| Formula | Symmetry | Case | Functional | Remark | Result | observed |
|---|---|---|---|---|---|---|
| CoBr2 | - | sheet, +1.5% biaxial strain in its plane | hybrid DFT (HSE06) | - | largest spin moment on one atom 2.629 μB | - |
| VTe | Cmcm | on the lattice of VSe | DFT (r2SCAN) | - | largest spin moment on one atom 2.208 μB | - |
| cobalt(II) aluminate spinel | - | using the CoNi2O4 cell parameters | DFT (r2SCAN) | - | largest spin moment on one atom 2.456 μB | unstrained CoAl2O4 (spinel, Fd-3m): ordered moment 1.9 μB (for Co, collinear, along [001]) |
| In2MnSnTe4 | I-42m | - | DFT (LDA) | - | largest spin moment on one atom 3.948 μB | - |
| Hf2ZrMoO8 | Pmm2 | - | DFT-PBE | - | largest spin moment on one atom 1.679 μB; hole mass (harmonic mean over directions) 2.110 m_e | - |
| LiMn5O7F | R3m | - | PBE+U | - | largest spin moment on one atom 4.530 μB | - |
| strontium nickel molybdate | Fm-3m | +4.5% shear, axes [001] and [110] | DFT-PBEsol | doubtful | largest spin moment on one atom 1.552 μB; energy relative to the unstrained cell 5.898 meV/atom | unstrained Sr2NiMoO6 (I4/m): ordered moment 1.92 μB (for Ni, 2 K, neutron powder diffraction) |
| Gd7Fe4InGe12 | P4/m | - | PBE+U | - | largest spin moment on one atom 6.930 μB | - |
| CdCrBO4 | Ccc2 | - | DFT (r2SCAN) | - | largest spin moment on one atom 2.840 μB | - |
| ordered K0.5Rb0.5MnF3 | Fm-3m | +0.75% biaxial strain parallel to (001) | DFT-PBE | - | largest spin moment on one atom 4.407 μB; energy relative to the unstrained cell 0.448 meV/atom; mean in-plane stress, positive in tension 0.842 GPa | - |
| NaMo2O4 | Fd-3m | - | DFT-PBEsol | not the ground state; doubtful | largest spin moment on one atom 1.115 μB | - |
| VFe10Pd12C6 | F-43m | - | DFT-PBE | - | largest spin moment on one atom 3.210 μB | - |
| cobalt gallate | Fd-3m | - | DFT-PBEsol | - | largest spin moment on one atom 2.445 μB | - |
| ordered Sr0.5Ca0.5RuO3 | Amm2 | [001] axis strained uniaxially by +0.8% | AM05 | doubtful | largest spin moment on one atom 0.000 μB | - |
| Co3Sn2S2 | R-3m | -1% biaxial strain in the (0001) plane | DFT-PBE | - | largest spin moment on one atom 0.353 μB; energy relative to the unstrained cell 2.178 meV/atom; mean in-plane stress, positive in tension -2.150 GPa | unstrained Co3Sn2S2 (rhombohedral shandite, R-3m): ordered moment 0.3 μB (for Co, earlier transport measurements as cited) |
| BaSr2VO5 | I4/mcm | - | PBE+U | - | largest spin moment on one atom 0.950 μB | - |